Simulation summary

Formula, Symmetry, Case, Method, Cell volume per atom [A^3/atom], measured
AsTe, Fm-3m, -, PBEsol, 25.0, -
InScN2, P-3m1, -, r²SCAN+rVV10, 14.0, -
beta-brass (CuZn), -, -0.75% biaxial strain in the (111) plane, PET-OMAD-S (machine-learned potential), 12.2, unstrained CuZn (Pm-3m): volume = 12.77 Å³/atom (diffraction)
Sn3SeTe2, P-3m1, +1% uniaxial strain along [0001], LAK, 33.1, -
TiS2, Pa-3, -, LDA, 17.0, TiS2 (C2/m): volume = 39.12 Å³/atom (diffraction)
BaSrZrTaO6, I-4m2, -, r2SCAN, 14.0, -
LaInHgSe3, Cmcm, -, PBEsol, 28.0, -
Pb3O4, P42/mbc, +1% biaxial strain in the (100) plane, PBEsol, 18.6, "unstrained Pb3O4 (P42/mbc): volume = 18.20 Å³/atom (293 K, diffraction)"
Re3Ir, Pm-3m, -1% biaxial strain in the (001) plane, PET-OMat-S (machine-learned potential), 14.7, -
La2Pd4P3, I-4m2, -, HISS+SOC, 18.7, -
LaCr2Si2, I4/mmm, -, r2SCAN, 18.7, -
wurtzite HgS, P63mc, -, PET-OMAD-S (machine-learned potential), 25.3, HgS (F-43m): volume = 25.05 Å³/atom (diffraction)